Formula; Symmetry; System; Method; Result; expt.
Mn2VTiB2; #42; -; GGA-PBEsol; "length of lattice vector a 4.335 Å; lattice constant b 7.509 Å; unit-cell parameter c 7.151 Å; calculated density 6.571 g/cm3; mean NN distance 2.191 Å; shortest bond length from V to its first coordination sphere 2.234 Å"; -
CoFeB; #38; uniaxially strained by -1.5% along [100]; GGA-PBE; "length of lattice vector a 6.990 Å; lattice constant b 4.256 Å; unit-cell parameter c 7.098 Å; calculated density 7.900 g/cm3; mean NN distance 2.087 Å; shortest bond length from Fe to its first coordination sphere 2.150 Å"; -
W2Mo2S7Se; P3m1; -1.5% biaxial strain in the (0001) plane; PBE+D3(BJ); "length of lattice vector a 3.118 Å; unit-cell parameter c 24.50 Å; calculated density 6.947 g/cm3; mean NN distance 2.405 Å; shortest bond length from S to its first coordination sphere 2.384 Å; largest S–ligand distance in the first coordination shell 2.401 Å"; -
ZrAl2PbO6; #123; -; GGA-PBEsol; "length of lattice vector a 3.693 Å; unit-cell parameter c 7.468 Å; calculated density 7.310 g/cm3; mean NN distance 1.989 Å; shortest bond length from Pb to its first coordination sphere 2.612 Å; largest Pb–ligand distance in the first coordination shell 2.825 Å"; -
CoAl3; P4/mmm; +1.6% biaxial strain in the (001) plane; r²SCAN; "length of lattice vector a 2.772 Å; unit-cell parameter c 7.282 Å; calculated density 4.152 g/cm3; mean NN distance 2.539 Å; shortest bond length from Al to its first coordination sphere 2.461 Å; largest Al–ligand distance in the first coordination shell 2.976 Å"; -
Cs4CdNi3F12; R-3m; +2.4% biaxial strain in the (0001) plane; r²SCAN; "length of lattice vector a 6.353 Å; unit-cell parameter c 29.46 Å; calculated density 5.071 g/cm3; mean NN distance 2.251 Å; shortest bond length from Cd to its first coordination sphere 2.276 Å; largest Cd–ligand distance in the first coordination shell 2.276 Å"; unstrained Cs4CdNi3F12 (R-3m): a = 6.21, c = 30 Å (diffraction)
Ti2SrBaO6; #160; -; GGA-PBEsol; "length of lattice vector a 5.584 Å; unit-cell parameter c 13.71 Å; calculated density 5.605 g/cm3; mean NN distance 2.063 Å; shortest bond length from Ba to its first coordination sphere 2.749 Å; largest Ba–ligand distance in the first coordination shell 2.845 Å"; -
ordered Sn0.5Ge0.5O2; #65; +1% equibiaxial strain in (001); GGA-PBEsol; "length of lattice vector a 6.520 Å; lattice constant b 6.626 Å; unit-cell parameter c 3.033 Å; calculated density 6.471 g/cm3; mean NN distance 1.941 Å; shortest bond length from Sn to its first coordination sphere 2.030 Å"; -
SnIn2CuAu4; #25; 16 GPa; r²SCAN; "length of lattice vector a 3.085 Å; lattice constant b 4.365 Å; unit-cell parameter c 10.34 Å; calculated density 14.31 g/cm3; mean NN distance 2.682 Å; shortest bond length from In to its first coordination sphere 2.562 Å"; -
Zn4RbAs3; #123; -; r²SCAN; "length of lattice vector a 4.146 Å; unit-cell parameter c 10.43 Å; calculated density 5.297 g/cm3; mean NN distance 2.655 Å"; a = 4.171, c = 10.355 Å (200 K, diffraction)
Tl6AsSbO6; #8; -; GGA-PBE; "length of lattice vector a 6.984 Å; lattice constant b 9.053 Å; unit-cell parameter c 10.49 Å; calculated density 7.748 g/cm3; mean NN distance 2.188 Å; conventional unit-cell parameter β 101.1 degrees"; -
Sn2Cu5Ag4Sb; #8; -; GGA-PBEsol; "length of lattice vector a 14.48 Å; lattice constant b 4.102 Å; unit-cell parameter c 7.569 Å; calculated density 9.602 g/cm3; mean NN distance 2.738 Å; conventional unit-cell parameter β 121.5 degrees"; -
Mo3WSe6Te2; #156; uniaxially strained by +1% along [1-100]; rev-vdW-DF2; "length of lattice vector a 3.382 Å; unit-cell parameter c 26.54 Å; calculated density 7.628 g/cm3; mean NN distance 2.577 Å; shortest bond length from Se to its first coordination sphere 2.542 Å; largest Se–ligand distance in the first coordination shell 2.566 Å"; -
ordered W0.4Mo0.6; #166; 5 GPa; GGA-PBEsol; "length of lattice vector a 2.947 Å; unit-cell parameter c 31.02 Å; calculated density 13.99 g/cm3; mean NN distance 2.673 Å; shortest bond length from W to its first coordination sphere 2.683 Å; largest W–ligand distance in the first coordination shell 2.947 Å"; -
NbHf2O6; #164; -; GGA-PBE; "length of lattice vector a 3.562 Å; unit-cell parameter c 8.794 Å; calculated density 9.379 g/cm3; mean NN distance 2.181 Å; shortest bond length from Hf to its first coordination sphere 2.186 Å; largest Hf–ligand distance in the first coordination shell 2.210 Å"; -
Nb2TaK3O9; #99; -; GGA-PBE; "length of lattice vector a 4.006 Å; unit-cell parameter c 12.41 Å; calculated density 5.234 g/cm3; mean NN distance 2.112 Å"; -